DFT results

Calculations on NiRuSi2 (P21) (-3% [001] uniaxial strain) with r2SCAN yield a calculated energy gap of 0.0 eV. Calculations on KScHf2O6 (I-42m) with LAK yield a calculated energy gap of 3.6 eV. With AM05, we obtain for BiFe2O6Sc (R3) (nonmagnetic calculation) a calculated energy gap of 0.0 eV. With PBE, we obtain for Mo2SSe3 (P-6m2) (-1% isotropic strain within the (0001) plane) a calculated energy gap of 0.4 eV. With HSE06, we obtain for gray selenium (Se) (ε_biax = +1.6% in the (10-10) plane, all other strains zero) a calculated energy gap of 1.0 eV. Measurements on unstrained Se (P3121) find a band gap of 1.8 eV (0 K). With LDA, we obtain for S8Ta3W (Imm2) (+2.4% isotropic strain within the (010) plane) a calculated energy gap of 0.0 eV. Calculations on S2SeZn3 (P3m1) with RPBE yield a calculated energy gap of 1.7 eV. Calculations on AlN4Sc3 (Cmmm) (+1% [001] uniaxial strain) with r2SCAN yield a calculated energy gap of 0.6 eV. Calculations on ORbSeY (Pmm2) with HSE06@PBE yield a calculated energy gap of 1.7 eV. With B3LYP, we obtain for Pb4SSe3 (Pmm2) a calculated energy gap of 1.4 eV. Calculations on Cl6Cs3Sc (Fm-3m) with BLYP yield a calculated energy gap of 4.0 eV. Calculations on GeN4SiZn2 (P21) (+3% isotropic strain within the (100) plane) with PBE yield a calculated energy gap of 2.1 eV. With HSE06, we obtain for a 2D form of LaNdTe6 a calculated energy gap of 0.0 eV. Calculations on zinc-blende boron antimonide with PBE yield a calculated energy gap of 0.8 eV. With r2SCAN, we obtain for Cd2STe (P3m1) (P3m1 ordered phase, 12% dissimilar pairs) a calculated energy gap of 0.3 eV. With PBE, we obtain for Cd3MgO8Zn4 (P3m1) (+0.75% isotropic strain within the (0001) plane) (remark: doubtful: the gap is so narrow that the bands may be crossed or inverted) a calculated energy gap of 0.0 eV. Calculations on Cl4Cs6O (R-3c) with HSE06 yield a calculated energy gap of 3.1 eV. Calculations on silver bifluoride (AgHF2) (R-3m) (in the unit cell of NaHF2) with HSE06@PBE yield a calculated energy gap of 3.3 eV. With HSE06@PBE, we obtain for CdSSeZn (R3m) (-0.5% isotropic strain within the (0001) plane) a calculated energy gap of 1.5 eV. When Cd0.5Zn0.5S0.5Se0.5 (wurtzite, P63mc) is measured, the band gap is 2.45 eV (film, 300 K, optical transmission). Calculations on O4SnZr (Cmmm) (ε_biax = -3% in the (010) plane, all other strains zero) with HSE06 yield a calculated energy gap of 4.4 eV. With LDA+U, we obtain for lithium chromium oxide (LiCrO2) (C2/m) a calculated energy gap of 2.5 eV. Calculations on Ga3In5Se8 (C2) (in the unit cell of In5Ga3Te8) with HSE06@PBE yield a calculated energy gap of 1.2 eV. With HSE06, we obtain for Hf2O8SiZr (I-4m2) (+0.75% isotropic strain within the (001) plane) a calculated energy gap of 6.0 eV. Calculations on Al5Ga3N8 (P3m1) (P3m1 ordered phase, 38% dissimilar pairs) with PBE yield a calculated energy gap of 3.2 eV. Calculations on Al2As2PSb (Cm) with LDA yield a calculated energy gap of 0.0 eV. With PBE, we obtain for MoO5Zr (Pm) a calculated energy gap of 0.6 eV. With PBE0@PBE, we obtain for 3C-SiC (F-43m) a calculated energy gap of 2.9 eV. As measured, it has a band gap of 2.36 eV (3C, 298 K). Calculations on cinnabar (mercury sulfide) (P3221) with HSEsol yield a calculated energy gap of 2.1 eV. In experiments on it, the band gap is 2.0 eV. Calculations on terbium nitride (TbN) (Fm-3m) with PBEsol yield a calculated energy gap of 0.0 eV. Calculations on Al2LaO6Y (R32) with vdW-DF-C09 yield a calculated energy gap of 4.5 eV. Calculations on GeO8Si2Sn (Cmm2) (ε_biax = -3% in the (001) plane, all other strains zero) with HSE06@PBE yield a calculated energy gap of 5.2 eV. With rev-vdW-DF2, we obtain for SnZn4SeTe4 (R3m) a calculated energy gap of 0.0 eV.